- trigonal GeSi3C3Sn (space group P3m1): GFN1-xTB (tight binding) Debye characteristic temperature from elastic data 496.0 K
- Ge2SSe (space group P21/m), -0.8% uniaxial strain along [100]: PW91 effective mass of electrons 0.25 m_e
- germanium-II: DFT-LDA bulk modulus B_0 84 GPa [observed: Ge (diamond, Fd-3m): bulk modulus 75 GPa (300 K)]
- half-Heusler NiMnSb (space group F-43m): GGA-PBE single-crystal elastic constant C11 163.5 GPa, single-crystal elastic constant C12 74.65 GPa, single-crystal elastic constant C44 52.27 GPa, Poisson's ratio from the Hill-averaged bulk and shear moduli 0.297, polycrystalline longitudinal sound velocity 4.786 km s⁻¹, shear sound speed (polycrystalline) 2.572 km s⁻¹
- Nb4AsP3 (space group Cc), Cc order with 38% unlike pairs: GGA-PBEsol (remark: doubtful: it includes the strain energy of another functional's geometry) configurational energy (C2 ordering taken as zero) -5.137 meV/atom
- hexagonal WMoS2Se2 (space group P-6m2): r²SCAN+D3(BJ)-ATM hole effective mass m_h* harmonically averaged over directions 0.783 m_e, Hill shear modulus 37.09 GPa, modulus of elasticity (Hill average) 90.02 GPa, single-crystal elastic constant C11 217.2 GPa, single-crystal elastic constant C12 51.26 GPa
- willemite-II silicon nitride (space group I-43d), +1.6% [001] uniaxial strain: DFT-LDA calculated bandgap 3.9 eV [observed: unstrained Si3N4 (amorphous): band gap 5.0 eV (approximate value)]
- orthorhombic FeCo3 (space group Cmmm), +2.4% biaxial strain in (001), no Poisson relaxation: GGA-PBEsol nearest-neighbor distance averaged over all atoms 2.478 angstrom, minimum first-shell distance around Co 2.478 angstrom, distance from cobalt to the furthest atom in its first coordination sphere 2.529 angstrom
- rhombohedral Ta2Nb2WB5 (space group R-3m): PET-OMat-S (machine-learned potential) single-crystal elastic constant C44 195.6 GPa, Poisson's ratio from the Hill-averaged bulk and shear moduli 0.240, polycrystalline longitudinal sound velocity 6.508 km s⁻¹, shear sound speed (polycrystalline) 3.808 km s⁻¹, Debye characteristic temperature from elastic data 549.1 K
- L12 FeNi3 (space group Pm-3m): MEAM (force field) bulk modulus B_0 184 GPa
- rock-salt tin monosulfide: PET-MAD-S 1.6 (machine-learned potential) Hill shear modulus 28.00 GPa, modulus of elasticity (Hill average) 72.01 GPa, single-crystal elastic constant C11 131.0 GPa, single-crystal elastic constant C12 18.58 GPa, single-crystal elastic constant C44 16.85 GPa, Poisson's ratio from the Hill-averaged bulk and shear moduli 0.286 [observed: SnS (Pnma): shear modulus 23.11 GPa (polycrystal, 97% dense, ultrasonic speeds), Young's modulus 39.6 GPa (ultrasonic pulse echo), Poisson's ratio 0.251 (polycrystal, 97% dense, ultrasonic longitudinal and transverse speeds)]
- Mo4S4SeTe3 (space group Cm): SevenNet-l3i5+D3(BJ) (machine-learned potential) formation enthalpy -0.7 eV per atom
- rhombohedral ruthenium aluminide (space group R-3m): GGA-PBEsol V/N 14 A^3/atom [observed: RuAl (Pm-3m): volume 13.39 Å³/atom (diffraction)]
- orthorhombic Ti3W4 (space group Fmmm), +0.8% [001] uniaxial strain: GGA-PBE V/N 16 A^3/atom
- hexagonal LaZn2 (space group P6/mmm): DFT-LDA (remark: without LO-TO splitting) highest phonon wavenumber at q = 0 (without LO–TO splitting) 175 cm^-1
- IrCoGeSi (space group P21), -1% uniaxial strain along [001]: GGA-PBEsol V/N 13 A^3/atom
- monoclinic HfTiSiGe (space group Pm): r²SCAN (remark: doubtful: it includes the strain energy of another functional's geometry) formation enthalpy -0.7 eV per atom
- tetragonal lithium manganese arsenate (space group I-4): GGA-PBE (remark: doubtful) hole effective mass m_h* harmonically averaged over directions 8.820 m_e
- rhombohedral MgTc4O8 (space group R-3m): SevenNet-l3i5 (machine-learned potential) lowest Γ-point phonon frequency excluding acoustic modes (imaginary reported as negative) -291.5 cm^-1
- WS3 (space group Imma), +2% biaxial strain in the (010) plane: GGA-PBEsol electronic density of states near the Fermi level (within about 0.2 eV) 0.587 states/eV per atom, strain-induced change in total energy 8.208 meV/atom, average in-plane normal stress (+ tensile, − compressive) 3.665 GPa
- trigonal Mg2CdZnO4 (space group P3m1), under 3 GPa pressure: PBE+U (remark: without LO-TO splitting) highest phonon wavenumber at q = 0 (without LO–TO splitting) 622 cm^-1
- rhombohedral InGa2AlO6 (space group R3), +1.5% [0001] uniaxial strain: GGA-PBEsol unit-cell parameter a 5.049 angstrom, lattice parameter c 13.78 angstrom, ρ_calc 6.178 g/cm3, nearest-neighbor distance averaged over all atoms 1.934 angstrom, minimum first-shell distance around Ga 1.946 angstrom, distance from gallium to the furthest atom in its first coordination sphere 2.116 angstrom
- defect chalcopyrite cadmium gallium selenide: PBE+D3(BJ) V/N 26 A^3/atom [observed: volume 25.28 Å³/atom (diffraction)]
- orthorhombic Ge2SiC (space group Pmm2), -1% [010] uniaxial strain: GGA-PBE V/N 16 A^3/atom